{"formula": "RuCoNi", "sg": "P3m1", "xc": "rSCAN", "net magnetization [μB per atom]": 1.0}
{"formula": "ordered Hf0.5Zr0.5W2", "sg": "F-43m", "xc": "PBEsol", "average DOS within approximately ±0.2 eV of the Fermi level [states/eV per atom]": 0.433}
{"formula": "Cd3ZnO4", "sg": "C2/m", "xc": "PBE0", "calculated bandgap energy [eV]": 1.7, "measured": "Cd3ZnO4 (alloy, Fm-3m): optical gap = 2.8 eV"}
{"formula": "PbVO2Se", "sg": "P4/mmm", "xc": "PBEsol", "formation energy per atom [eV/atom]": -1.2}
{"formula": "HoCoGa3", "sg": "Pm-3m", "xc": "PBE", "volume per atom [Å^3/atom]": 17}
{"formula": "PdCu2AuSn2", "sg": "I4mm", "xc": "PBEsol", "density [g/cm^3]": 10.84, "average nearest-neighbor distance [angstrom]": 2.653, "lattice constant a [angstrom]": 3.942, "unit-cell parameter c [angstrom]": 13.16, "average of the 10 shortest interatomic distances from the Pd site [angstrom]": 2.779}
{"formula": "InGaBN3", "sg": "Cm", "xc": "HSE06@PBE", "calculated lowest direct band-gap energy E_dir [eV]": 2.282}
{"formula": "TlGaPAs", "sg": "P3m1", "xc": "PBEsol", "remark": "doubtful", "average DOS within approximately ±0.2 eV of the Fermi level [states/eV per atom]": 0.043}
{"formula": "CuSO4", "sg": "F-43m", "xc": "PBE", "volume per atom [Å^3/atom]": 21, "measured": "CuSO4 (Pnma): volume = 11.30 Å³/atom (diffraction)"}
{"formula": "ZrTaF6", "sg": "I4/mmm", "xc": "PBEsol", "density [g/cm^3]": 4.548, "average nearest-neighbor distance [angstrom]": 2.043, "lattice constant a [angstrom]": 5.842, "unit-cell parameter c [angstrom]": 8.264, "average of the 6 shortest interatomic distances from the Ta site [angstrom]": 2.036}
{"formula": "MnCo", "sg": "P-6m2", "case": "+3% axial strain in the [0001] direction", "xc": "PBEsol", "average DOS within approximately ±0.2 eV of the Fermi level [states/eV per atom]": 1.374, "average v_F [10⁵ m/s]": 3.133, "energy relative to the unstrained structure [meV per atom]": 13.91, "uniaxial stress σ (positive in tension) [GPa]": 14.71}
{"formula": "BiNiO3 (bismuth nickel oxide)", "sg": "R3c", "case": "(11-20) plane strained biaxially by +4.5%", "xc": "PBE", "unit-cell parameter c [angstrom]": 14.03, "density [g/cm^3]": 8.490, "average nearest-neighbor distance [angstrom]": 2.051, "minimum distance from Ni to its nearest neighbors [angstrom]": 1.952, "longest Ni–neighbour distance in the first coordination sphere [angstrom]": 2.097, "lattice strain perpendicular to the (11-20) planes [%]": -3.872}
{"formula": "WMo2Si6", "sg": "C222", "case": "-2% uniaxial strain along [100]", "xc": "PET-MAD-S 1.6 (machine-learned potential)", "energy relative to the unstrained structure [meV per atom]": 6.189, "uniaxial stress σ (positive in tension) [GPa]": -7.626}
{"formula": "ordered Sn0.25Si0.75", "sg": "P3m1", "xc": "LDA", "remark": "doubtful: it includes the strain energy of another functional's geometry", "formation energy per atom [eV/atom]": 0.2}
{"formula": "NiAs-type vanadium monophosphide", "xc": "LDA", "average DOS within approximately ±0.2 eV of the Fermi level [states/eV per atom]": 0.611, "average v_F [10⁵ m/s]": 2.523}
{"formula": "LaWAs3", "sg": "R-3c", "xc": "PBE", "remark": "doubtful: it includes the strain energy of another functional's geometry", "formation energy per atom [eV/atom]": -0.3}
{"formula": "In4Al2N3P3", "sg": "Cm", "case": "strained +4.5% in shear between [010] and [100]", "xc": "vdW-DF-cx", "calculated bandgap energy [eV]": 0.0}
{"formula": "MgZrO3", "sg": "Cm", "case": "-3.6% biaxial strain in the (001) plane, other dimensions held", "xc": "CHGNet 0.3.0 (machine-learned potential)", "energy relative to the unstrained structure [meV per atom]": 31.19, "average in-plane stress (tensile positive) [GPa]": -11.80}
{"formula": "Mg2SSe", "sg": "P3m1", "xc": "PET-MAD-S 1.6 (machine-learned potential)", "volume per atom [Å^3/atom]": 24}
{"formula": "GaN (gallium mononitride)", "case": "2D sheet", "xc": "PBE", "valence band maximum below the vacuum level [eV]": 5.3}
{"formula": "paraelectric lithium metatantalate", "xc": "PBE0@PBE", "calculated bandgap energy [eV]": 5.8, "measured": "LiTaO3 (R3c): band gap = 4.7 eV"}
{"formula": "ordered Ti0.4Zr0.6N", "sg": "R-3m", "xc": "PBE", "volume per atom [Å^3/atom]": 11}
{"formula": "La4B2N5", "sg": "C2/m", "xc": "PBEsol", "average DOS within approximately ±0.4 eV of the Fermi level [states/eV per atom]": 0.142}
{"formula": "MoN (molybdenum mononitride)", "sg": "I4/mmm", "xc": "PBE+D3(BJ)", "formation energy per atom [eV/atom]": -0.2, "measured": "MoN (phase not stated): formation enthalpy = -70 kJ/mol"}